Simulation summary

hexagonal ordered MgCl1.5Br0.5 in P-6m2, hexagonal by PBEsol -> average volume per atom 26.5 Å³ per atom
B2 AuZn in Pm-3m by PBE -> average volume per atom 16.2 Å³ per atom; vs lab value: volume = 15.58 Å³/atom (diffraction)
orthorhombic ordered Si0.375Ge0.625 in Amm2, orthorhombic by PET-OMat-S (machine-learned potential) -> average volume per atom 22.4 Å³ per atom
thortveitite-type In2Ge2O7 by PBEsol -> average volume per atom 13.1 Å³ per atom; vs lab value: volume = 12.73 Å³/atom (300 K, diffraction)